Ta5C4N in P63/mmc | DFT (r2SCAN) | shear modulus: 208 GPa | Young's modulus: 518 GPa
monoclinic MgCa₅Li₈Si₄N₁₂ in C2/m, No. 12 | PBEsol ΔSCF, scaled to measurement | estimated energy of Ce³⁺'s lowest 4f-5d absorption: 2.42 eV